MnFePd6 (space group Fm-3m, No. 225), biaxial ε∥ = -1.5%, (001) plane | r²SCAN (remark: doubtful) | spin polarisation near the Fermi level -39.48 %
pyrite-type MgF2 | SevenNet-l3i5 (machine-learned potential) | volume 10.5 Å³/atom; vs experimental value: MgF2 (P42/mnm): volume = 10.73 Å³/atom (diffraction)